First-principles data

r²SCAN predicts that RhAl₂ (Fm3̄m, cubic) has a DOS within ~0.4 eV of EF of 0.432 states/eV per atom.
SCAN+rVV10 predicts that NbSeSH (R3m, rhombohedral) (periodic 1/1 multilayer) has an electron band mass of 0.69 m_e.
HSE predicts that K₂Rh₂SeS₃ (Cm, monoclinic) has a formation energy per atom of -1.0 eV atom⁻¹.
GGA-PBEsol gives ZnHgAs₂P₂ (C2, monoclinic) (periodic 1/1 multilayer) a DOS within ~0.4 eV of EF of 0.087 states/eV per atom.
SevenNet-l3i5 (machine-learned potential) gives TaNbZn4Tl2 (P4/mmm) (1 + 1 superlattice) a formation energy per atom of 0.2 eV atom⁻¹.
r²SCAN predicts that Sr₂AgHgBi₂ (P3m1, trigonal) (periodic 2/2 multilayer) has a θD from elastic constants of 158.3 K.
PET-OMAD-S (machine-learned potential) predicts that Cu₃Ir (P6₃/mmc, hexagonal) has a formation energy per atom of 0.1 eV atom⁻¹.
r2SCAN-L gives HfTiAg₂ (P4mm, tetragonal) (periodic 1/1 multilayer) (remark: doubtful: it includes the strain energy of another functional's geometry) a formation energy per atom of 0.0 eV atom⁻¹.
MACE-MPA-0 (machine-learned potential) predicts that Fe₃Pd₄Ni (I4/mmm, tetragonal) has a formation energy per atom of -0.1 eV atom⁻¹.
WC gives CrCo₂In (Fm3̄m, cubic) a formation energy per atom of 0.2 eV atom⁻¹.
GGA-PBEsol gives Ca2MgBeSb2H2 (P3m1) (1 + 1 superlattice) a formation energy per atom of -0.5 eV atom⁻¹.
PET-OMat-S (machine-learned potential) gives RuSiTe₄ (P2₁/c, monoclinic) (periodic 1/1 multilayer) a formation energy per atom of 0.0 eV atom⁻¹.
r²SCAN predicts that FrKAg₂Te₂ (P3̄m1, trigonal) has a V/N of 35 Å^3/atom.
When SnO2 (P42/mnm) is measured, the volume is 11.92 Å³/atom (diffraction). PET-OMat-S (machine-learned potential) predicts that scrutinyite-type tin(IV) oxide has a V/N of 12 Å^3/atom.
r²SCAN gives CoPdMn2 (R-3m) (remark: doubtful) a V/N of 14 Å^3/atom.
MACE-MPA-0 (machine-learned potential) predicts that AgCu₂ (Cmcm, orthorhombic) has a θD from elastic constants of 270.4 K.